DFT results

[DFT-r2SCAN] HgCd3Te4 in I-42m: volume per atom = 35 Å³/atom
[MACE-MPA-0 (machine-learned potential)] In₄Al₂P₃Sb₃ in No. 156: volume per atom = 29 Å³/atom
[DFT-PBEsol] Ba₄Cd₂Bi₃As in No. 8: volume per atom = 37 Å³/atom
[LAK] Mg5Zn in R32: volume per atom = 21 Å³/atom
[PET-OMAD-S (machine-learned potential)] Pb4CdSe5 in R-3m: volume per atom = 27 Å³/atom
[DFT-PBEsol] rhombohedral double perovskite Ba₂BiSbO₆: volume per atom = 16 Å³/atom [experimental value: volume 15.66 Å³/atom (diffraction)]
[DFT-r2SCAN] ordered Ge₀.₂₅Si₀.₇₅C in No. 115, +1.5% strain applied along the [001] axis: volume per atom = 11 Å³/atom
[SCAN] ZrGe in No. 63, -1.5% equibiaxial strain in (001): volume per atom = 18 Å³/atom
[DFT-HSE06] WNb₂Rh₃ in No. 123: volume per atom = 15 Å³/atom
[BEEF-vdW] Pb₂Sn₂HgSe₅ in No. 8: volume per atom = 30 Å³/atom
[DFT-PBEsol] WRuCu₂ in No. 119: volume per atom = 13 Å³/atom
[DFT (LDA)] SrZnCdF₆ in No. 149: volume per atom = 14 Å³/atom
[DFT (LDA)] TiSiC₂ in No. 115, -0.5% strain applied along the [110] axis: volume per atom = 11 Å³/atom
[vdW-DF3-opt2] Sn₄S₅ in No. 87, +2.4% equibiaxial strain in (110): volume per atom = 25 Å³/atom
[DFT (LDA)] HfNi₆Sn in No. 123: volume per atom = 12 Å³/atom
[PET-MAD-S 1.6 (machine-learned potential)] Cu6SnWSe8 in F-43m: volume per atom = 22 Å³/atom
[DFT-r2SCAN] RuCoGa₂ in No. 123: volume per atom = 13 Å³/atom
[rVV10] CuF3 in C2/m, -0.8% biaxial strain in the (001) plane: volume per atom = 12 Å³/atom
[MS-B86bl] Al₂BiSe in No. 166: volume per atom = 23 Å³/atom
[r²SCAN+SOC] Au2Cu2In in C2/m: volume per atom = 16 Å³/atom
[DFT-HSE06] Ti₂MoGeSi₅ in No. 5: volume per atom = 14 Å³/atom
[vdW-DF2] BeCd₂S₂Se in No. 44: volume per atom = 24 Å³/atom
[DFT-HSE06] Ti₂RuCu in No. 225: volume per atom = 14 Å³/atom
[PET-OMat-S (machine-learned potential)] W₅Mo in No. 123: volume per atom = 16 Å³/atom